Calculated properties

[MACE-MPA-0+D3(BJ) (machine-learned potential)] Ga3InSSe3 in P3m1, no. 156, P = 3 GPa: volume per atom = 23.0 Å³/atom
[DFT (PBE)] Ag in Fm-3m: volume per atom = 17.8 Å³/atom; vs expt.: volume = 17.06 Å³/atom (diffraction)
[r2SCAN meta-GGA] hexagonal La2O3 in P-3m1, +0.8% biaxial strain in the (0001) plane: volume per atom = 16.5 Å³/atom; vs expt.: unstrained La2O3 (Ia-3): volume = 18.62 Å³/atom (diffraction)
[r2SCAN+SOC] SrZnOsO4 in I4mm: electronic density of states near the Fermi level (within about 0.2 eV) = 0.399 states/eV per atom
[LAK] Cu5W in P6_322, no. 182, P = 6 GPa: electronic density of states near the Fermi level (within about 0.4 eV) = 0.564 states/eV per atom
[LDA (VWN)] Mg3PbS2Se2 in Cmmm, no. 65: hole conductivity effective mass (directional harmonic mean) = 0.491 m_0
[DFT (PBEsol)] hafnia in Pbcn, no. 60 (remark: doubtful: two programs disagree under PBEsol): hole conductivity effective mass (directional harmonic mean) = 1.963 m_0, maximum zone-centre phonon frequency ω_max of the modelled cell = 773.2 1/cm
[DFT (PBEsol)] MgO3Zn2 in C2/m, no. 12, [100] axis strained uniaxially by +1.6%: longest Mg bond length in the first coordination shell = 2.118 angstrom, avg. transverse strain ε_T = -0.449 %
[r2SCAN meta-GGA] Br4Hf2N4TiZr, two-dimensional (2D) nanosheet, biaxially strained in plane by +0.75% (remark: doubtful): VBM depth below vacuum = 6.74 eV
[rev-vdW-DF2] BiMo2O6Tl in Pmm2, no. 25, -3% (100) biaxial strain: volume per atom = 12.7 Å³/atom
[DFT (PBE)] Hg5S3SeTe in R3m, no. 160: volume per atom = 29.7 Å³/atom
[PBE0] LuO3Y in I4/mcm, no. 140: theoretical E_g^dir = 4.823 eV
[HSE03] Bi4MgO12Zn in Pm, no. 6, +1.6% (001) biaxial strain: theoretical E_g^dir = 0.823 eV
[MACE-MPA-0 (machine-learned potential)] lanthanum scandate in P3m1, no. 156 (remark: without LO-TO splitting): maximum zone-center phonon frequency (no LO-TO splitting) = 621 1/cm
[DFT (PBEsol)] C2GeSi3 in P3m1, no. 156: electronic density of states near the Fermi level (within about 0.2 eV) = 0.222 states/eV per atom
[DFT (PBE)] Ba3Ge2SiSn3 in R32, no. 155: volume per atom = 32.4 Å³/atom
[r2SCAN+D3(BJ)] Hf3NbS8 in P2/m, no. 10, [010] axis strained by +3%, remaining dimensions unchanged: elastic strain energy = 8.695 meV/atom, uniaxial stress (tension positive) = 4.306 GPa
[r2SCAN meta-GGA] MoRu in P-6m2 (remark: without LO-TO splitting): maximum zone-center phonon frequency (no LO-TO splitting) = 138 1/cm
[DFT (PBE)] MnP-type iron arsenide in Pnma, no. 62 (remark: doubtful): electronic density of states near the Fermi level (within about 0.2 eV) = 0.275 states/eV per atom
[DFT-LDA] Al2Mn2PbSi in P4mm, no. 99, spin-polarized, FM: volume per atom = 15.4 Å³/atom
[DFT (PBE)] CdMnSeTe in R-3m, no. 166 (remark: doubtful: it relaxed to a cell whose proportions differ from the given one's by over 8%): volume per atom = 24.5 Å³/atom
[GFN1-xTB (tight binding)] GaIn5N6 in Pmm2, no. 25, +3% (001) biaxial strain: elastic strain energy = 9.639 meV/atom, half-trace of the in-plane stress tensor (compression negative) = 3.088 GPa
[r2SCAN+D3(BJ)] Ga6S3Se2Te, two-dimensional (2D) nanosheet, uniaxially strained by +1.6% along a shortest lattice vector: theoretical E_g^dir = 2.302 eV
[DFT (PBEsol)] LuLa4Sc3Si4 in C2/m, +1% uniaxial strain along [001]: lattice parameter a = 6.090 angstrom, b lattice parameter = 15.91 angstrom, unit cell dimension c = 6.160 angstrom, density ρ = 5.442 g cm⁻³, mean NN distance = 2.970 angstrom, d_min(Sc–first shell) = 2.866 angstrom
[SevenNet-l3i5 (machine-learned potential)] H4MgSr in Cmc2_1, no. 36, P = 6 GPa: volume per atom = 11.0 Å³/atom
[DFT (PBEsol)] GeSiW in Cmmm, no. 65, -1.2% (001) biaxial strain: electronic density of states near the Fermi level (within about 0.2 eV) = 0.173 states/eV per atom
[MACE-MPA-0 (machine-learned potential)] Al2SSe in Pmn2_1, no. 31 (remark: doubtful: it relaxed to a cell whose proportions differ from the given one's by over 8%): bulk modulus B_0 = 41 GPa
[DFT (PBE)] magnesium silicon nitride in R3m, no. 160: lowest zone-center optical phonon frequency (negative if imaginary) = 203.7 1/cm, average ε_∞ = 4.816
[PET-OMat-S (machine-learned potential)] Pb3Si3P8 in P-6: lowest zone-center optical phonon frequency (negative if imaginary) = -93.90 1/cm
[DFT-LDA] Al6N5P in P3m1: electronic density of states near the Fermi level (within about 0.4 eV) = 0.079 states/eV per atom
[optB88-vdW] MgO6Si2Zn in Cm, no. 8, [010] axis strained by +2%, remaining dimensions unchanged: electron effective mass = 0.39 m_0
[DFT (PBEsol)] Ag2GeMnSe4 in I-42m, no. 121 (remark: not the ground state): density ρ = 6.628 g cm⁻³, mean NN distance = 2.560 angstrom, lattice parameter a = 7.273 angstrom, unit cell dimension c = 6.243 angstrom, Se-site bond length averaged over the 2 nearest neighbours = 2.457 angstrom